monoclinic ordered Sn0.5Ge0.5Se0.5Te0.5 in Pm, no. 6 by rVV10 => unit cell dimension a 4.755 Å, cell length b 4.230 Å, unit-cell parameter c 11.77 Å, ρ 5.583 g/cm3, mean nearest-neighbour distance 2.777 Å, lattice parameter β (conventional cell) 91.19 degrees
cubic tungsten trioxide in Pm-3m, no. 221 by SevenNet-l3i5 (machine-learned potential) => cell volume per atom 14.4 Å³ per atom; vs observed: WO3 (P21/c): volume 13.24 Å³/atom (diffraction)
orthorhombic ordered SrHf0.5Ti0.5O3 in Pmm2, no. 25, -1.5% biaxial strain in the (010) plane by DFT-PBE => direction-averaged hole mass mh (harmonic mean) 1.321 mₑ
tetragonal Al3As2Sb in I-4m2, no. 119 by DFT-r2SCAN => cell volume per atom 25.0 Å³ per atom
trigonal ScSnGeSbSe5 in P3m1, no. 156, +2% biaxial strain in the (0001) plane by DFT-r2SCAN => direction-averaged hole mass mh (harmonic mean) 1.055 mₑ
tetragonal YSc2InN4 in I-4m2, no. 119 by WC => me* 0.30 mₑ
rhombohedral ordered Ga0.6Al0.4N in R3m, no. 160, +0.75% biaxial strain in the (0001) plane by PET-OMat-S (machine-learned potential) => total energy per atom referenced to zero strain 1.686 meV atom⁻¹, average in-plane stress (tensile positive) 3.148 GPa
Ta3Mo5Si8 in Pmm2 by PET-OMat-S (machine-learned potential) => formation energy from the elements -0.27 eV/atom
rhombohedral ordered In0.4Al0.6Sb in R3m, no. 160 by PW91 => me* 0.03 mₑ
monoclinic Hf2Nb3CN4 in Cm, no. 8 by PET-MAD-S 1.6 (machine-learned potential) => cell volume per atom 11.4 Å³ per atom
cubic V3SbF12 in Im-3m, no. 229 by PBE+U => cell volume per atom 16.8 Å³ per atom
trigonal Ta6CN2 in P312, no. 149 by SevenNet-0 (machine-learned potential) => cell volume per atom 13.7 Å³ per atom
Si2CGe in Pmn21, +1.5% biaxial strain in the (001) plane by TPSS => cell volume per atom 15.2 Å³ per atom
cubic perovskite strontium titanate, +2% uniaxial strain along [110] by PET-OMat-S+D3(BJ) (machine-learned potential) => total energy per atom referenced to zero strain 4.062 meV atom⁻¹, axial stress under uniaxial loading (tensile positive) 5.369 GPa
orthorhombic divanadium hydride in C222, no. 21, -2.4% biaxial strain in the (100) plane, other dimensions held by DFT-PBE => near-Fermi-level density of states (DOS, window half-width ≈ 0.2 eV) 0.644 states/eV per atom, Fermi velocity averaged over the Fermi surface 3.418 10⁵ m/s, total energy per atom referenced to zero strain 17.45 meV atom⁻¹, average in-plane stress (tensile positive) -12.34 GPa
rhombohedral ordered Mg0.75Hg0.25Se0.25Te0.75 in R3m, no. 160 by DFT-PBEsol => calculated VBM–CBM gap 0.76 eV
Janus SnSSe by PBE0@PBE => calculated VBM–CBM gap 2.10 eV; vs observed: SnSSe (alloy, P-3m1): band gap 1.59 eV (nanostructure, diffuse reflectance)
forsterite (Mg2SiO4) in Pnma, at 7.5 GPa by DFT-r2SCAN => unit cell dimension a 9.943 Å, cell length b 5.858 Å, unit-cell parameter c 4.694 Å, ρ 3.417 g/cm3, mean nearest-neighbour distance 1.738 Å, shortest Mg–neighbor distance in the first coordination shell 2.001 Å; vs observed: Mg2SiO4 (Pnma): a = 10.213, b = 5.985, c = 4.752 Å (295 K, diffraction, on the paper's own axes); Mg2SiO4 (orthorhombic, Pnma) at ambient pressure: density 3.21 g/cm³ (298 K)
hexagonal Fe7Sn4 in P-6m2, no. 187 by DFT-PBEsol (remark: doubtful: it includes the strain energy of another functional's geometry) => formation energy from the elements 0.12 eV/atom
rhombohedral Ru3Sn2 in R-3m, no. 166 by DFT-PBEsol => cell volume per atom 17.4 Å³ per atom
rhombohedral ordered Si0.5Ge0.5 in R3m, no. 160, +1.6% biaxial strain in the (0001) plane by DFT-PBE (remark: without LO-TO splitting) => ω_max(Γ) 434 1/cm; vs observed: Si0.5Ge0.5 (diamond-type random alloy, Fd-3m): highest zone-centre phonon 490 cm⁻¹ (film, 300 K, Raman scattering)
CdZnSSe in Pmc21, +2.4% uniaxial strain along [010], other dimensions held by MACE-MPA-0 (machine-learned potential) => total energy per atom referenced to zero strain 3.523 meV atom⁻¹, axial stress under uniaxial loading (tensile positive) 1.864 GPa
tetragonal Ga2AlP3 in I-4m2, no. 119 by DFT-PBE => unit cell dimension a 3.895 Å, unit-cell parameter c 16.50 Å, ρ 3.442 g/cm3, mean nearest-neighbour distance 2.382 Å, shortest P–neighbor distance in the first coordination shell 2.380 Å, maximum first-shell P–neighbour separation r_max 2.388 Å
cubic titanium orthosilicate in F-43m, no. 216, at 1.5 GPa by rigid-ion Morse (force field) => cell volume per atom 19.8 Å³ per atom
trigonal ordered Hg0.5Zn0.5Te in P3m1, no. 156 by DFT (LDA) => cell volume per atom 30.5 Å³ per atom
Ca3ZnMnO6 in R-3c by PBE+U => formation energy from the elements -2.69 eV/atom
tetragonal YH2F in P4/mmm, no. 123 by PET-MAD-S 1.6 (machine-learned potential) => cell volume per atom 19.6 Å³ per atom
rhombohedral Ge2ZrSnO6 in R3m, no. 160, at 9 GPa by MS2 => calculated Eg (direct) 3.091 eV
tetragonal Pr2CuS4 in I4/mmm, no. 139 by DFT-PBEsol => cell volume per atom 20.1 Å³ per atom
monoclinic antimony pentasulfide in C2/m, no. 12 by DFT-PBEsol => cell volume per atom 22.8 Å³ per atom
P2Se3 in P21/c by PBE+D3(BJ) => unit cell dimension a 5.505 Å, cell length b 13.30 Å, unit-cell parameter c 8.253 Å, ρ 4.040 g/cm3, mean nearest-neighbour distance 2.300 Å, lattice parameter β (conventional cell) 125.6 degrees
1T-ferrous chloride, -1% biaxial strain in the (0001) plane by DFT (LDA) => near-Fermi-level density of states (DOS, window half-width ≈ 0.2 eV) 0.792 states/eV per atom, Fermi velocity averaged over the Fermi surface 1.456 10⁵ m/s, near-EF spin polarization -100 %, maximum atom-resolved spin moment 3.470 Bohr magnetons; vs observed: unstrained FeCl2 (hexagonal, R-3m): ordered moment 4.4 μB (for Fe, neutron diffraction)